With PBEsol+DMFT, we obtain for MnCo4Tl2In in Pmmm a calculated E_gap of 0.00 eV.

Calculations on rhombohedral Pb₂CdSn₂S₅ in R3̄m (ε_biax = +0.75% in the (0001) plane) with r2SCANh yield a calculated E_gap of 0.79 eV.

Calculations on tetragonal Ba₂TlSbO₆ in I4/m (under an applied pressure of 4 GPa) with TASK yield a calculated E_gap of 1.46 eV.

Calculations on rhombohedral KPO₃ (potassium metaphosphate) in R3m with GW (G0W0 from PBE) yield a calculated E_gap of 6.36 eV.

Calculations on Cu2SnS2Se in Imm2 with HSE06 hybrid DFT yield a calculated E_gap of 0.66 eV.

With HSE06 hybrid DFT, we obtain for hexagonal NbNiCuAl in P6̄m2 a calculated E_gap of 0.00 eV.

Calculations on monoclinic Cs₂NaGaI₄ in P2/m with vdW-DF3-opt1 yield a calculated E_gap of 2.85 eV.

In the lab, PbSe0.5Te0.5 (alloy, Fm-3m) shows a band gap of 0.3 eV (300 K, optical gap). With HSE06 hybrid DFT, we obtain for trigonal Pb₂SeTe in P3̄m1 a calculated E_gap of 1.40 eV.

With HSE12, we obtain for trigonal HgGaBr in P3m1 (using the HgGaCl cell parameters) a calculated E_gap of 0.20 eV.

With HSEsol, we obtain for orthorhombic La₂NiGa₃ in Pmm2 a calculated E_gap of 0.00 eV.

With B1WC, we obtain for monoclinic Sr₂Sc₂O₅ in C2/m (under an applied pressure of 10 GPa) a calculated E_gap of 4.66 eV.

Calculations on CuSnBi in F-43m with HSE06 hybrid DFT yield a calculated E_gap of 0.00 eV.